Crystal & Symmetry & Case & measured & Functional & Remark & Result \\
\hline
O4 Sn1 V1 & P$\bar{1}$ & - & - & r2SCAN+U & - & volume 10.8 Å^3/atom \\
Al1 La3 Mg1 O8 Sr1 & Amm2 & - & - & the study of doping limits (r2SCAN, against HSE06's band edges) & - & E$_{CBM}$ − E$_{pin}$ for n-type doping 0.16 eV; p-type doping limit above the VBM 1.69 eV \\
PtS2 & P-3m1 & - & band gap 0.7 eV (powder, quoted from Hulliger) & HSE06 with spin-orbit coupling & - & calculated VBM–CBM gap 0.65 eV \\
Ni3 Ru1 Sc4 & P4/mmm & (104)-oriented surface & - & r²SCAN & on (104) & r2SCAN H$_2$S(g) dissociative chemisorption barrier 0.00 eV \\
As23 Ir8 P1 & Pm & (010)-oriented surface & - & r²SCAN & - & electron work function 4.91 eV \\
Ba1 Si2 & P4$_3$32 & - & Ba1 Si2 (Pnma): smallest direct gap 1.39 eV (film, 500 nm, 295 K, direct absorption edge from photocurrent spectrum) & r²SCAN & - & calculated E$_g$^dir 0.18 eV \\
ZnCN2 & I-42d & - & band gap 4.32 eV (indirect gap) & evGW0 & - & calculated VBM–CBM gap 5.97 eV \\
O6 Sc3 Y1 & P2$_1$/m & - & - & HSE & - & calculated VBM–CBM gap 4.26 eV \\